Crystal; Symmetry; System; lab value; Functional; Remark; Result
Al5Ga2As7; R3m, #160; -; -; PET-OMat-S (machine-learned potential); -; "Voigt–Reuss–Hill shear modulus 39.83 GPa; modulus of elasticity (Hill average) 99.11 GPa; VRH Poisson's ratio 0.244; Vickers hardness H_V from an empirical formula 6.014 GPa; polycrystalline longitudinal elastic wave velocity v_l 5.417 km/s; S-wave velocity of the polycrystalline material 3.151 km/s"
Cu2AgRh; Pmm2, #25; -; -; GGA-PBEsol; -; Θ_D (elastic) 324.0 K
Ga6FeGe2; P-62m, #189; -; -; HSE06; -; cell volume per atom 16.5 Å³/atom
AlIrO4; I41md, #109; at 10 GPa; -; vdW-DF-cx; -; average DOS within approximately ±0.4 eV of the Fermi level 0.300 states/eV per atom
Re13Fe3; Amm2; -; -; vdW-DF2; doubtful: it includes the strain energy of another functional's geometry; formation energy 0.21 eV per atom
Cu2HgSnS4; I-42m; at 4 GPa; -; PET-OMAD-S (machine-learned potential); -; cell volume per atom 19.8 Å³/atom
Gd2C; R-3m; -1% uniaxial strain along [0001]; unstrained Gd2C (anti-CdCl2-type layered rhombohedral, R-3m): saturation moment per atom = 5.2 μB (single crystal, 2 K, vibrating sample magnetometry); GGA-PBEsol; -; magnetic moment 5.11 Bohr magnetons per atom
Al2TaC2; P63/mmc, #194; -; -; GGA-PBEsol; -; "ρ 7.035 g/cc; mean distance to the closest neighbouring atom 2.084 Å; a-axis lattice constant 3.109 Å; c-axis length 14.60 Å; mean distance between the aluminum site and the 3 closest atoms 2.040 Å"
MoSe2; P-6m2, #187; at 2 GPa; MoSe2 (2H, P63/mmc) at ambient pressure: band gap = 1.16 eV (single crystal, 300 K, FTIR transmission); GW (G0W0@PBEsol); -; calculated bandgap energy 1.12 eV
Sb3Se4; P63/m, #176; -; -; GGA-PBEsol; -; formation energy -0.09 eV per atom
ZnSr2Ba2; I4/mmm, #139; +2.25% uniaxial strain along [100], other dimensions held; -; r²SCAN; -; "average DOS within approximately ±0.2 eV of the Fermi level 1.187 states/eV per atom; E_strain 2.035 meV/atom; stress along the uniaxial loading direction (positive for tension) 0.616 GPa"
Al5Co4Ru; Cmmm, #65; -2.4% biaxial strain in the (001) plane; -; GGA-PBEsol; -; "average DOS within approximately ±0.2 eV of the Fermi level 0.363 states/eV per atom; E_strain 16.40 meV/atom; mean in-plane stress σ_∥ (positive = tensile) -9.104 GPa"
ordered In0.5Al0.5Te; R-3m, #166; -; -; HSE06; -; calculated bandgap energy 0.00 eV
cubic TiSrO3; Pm-3m, #221; -; smallest direct gap = 3.75 eV (perovskite, ellipsometry); GW (G0W0@r²SCAN); -; calculated E_g (direct) 3.846 eV
Pd2NiCo; P-6m2, #187; -; -; TM; doubtful: it includes the strain energy of another functional's geometry; formation energy 0.11 eV per atom
MnP-type MoAs; -; +0.75% uniaxial strain along [010]; -; r²SCAN+rVV10; -; "average DOS within approximately ±0.2 eV of the Fermi level 0.523 states/eV per atom; E_strain 0.603 meV/atom; stress along the uniaxial loading direction (positive for tension) 1.405 GPa"
InAgSe2; P42/m, #84; -; InAgSe2 (I-42d): formation enthalpy = -241.8 kJ/mol; SevenNet-0 (machine-learned potential); -; formation energy -0.36 eV per atom
InAg2Ce Heusler compound; -; -; -; PBEsol+SOC; -; magnetic moment 0.14 Bohr magnetons per atom
NiCaF6; R-3, #148; -; -; r²SCAN; doubtful: two programs disagree under PBEsol; VRH Poisson's ratio 0.257
C3H12AlN; R3m, #160; -; -; r²SCAN+D3(BJ)-ATM; -; calculated bandgap energy 5.90 eV
SrIrRhO6; P-31m; -; -; GGA-PBEsol; doubtful: two programs disagree under PBEsol; total-energy difference E − E(ordered P312) 21.49 meV/atom
Fe2La3N6; I4/mmm, #139; -; -; PET-OMat-S (machine-learned potential); -; cell volume per atom 13.5 Å³/atom
FeAcO6Cl; P312, #149; -; -; r²SCAN; doubtful: the average over energy may be far from the value at the Fermi level itself, and can even change the other way; average DOS within approximately ±0.2 eV of the Fermi level 0.251 states/eV per atom
ordered PtSi0.25Ge0.75; Pmm2, #25; -; -; vdW-DF-cx; doubtful: it includes the strain energy of another functional's geometry; formation energy 0.48 eV per atom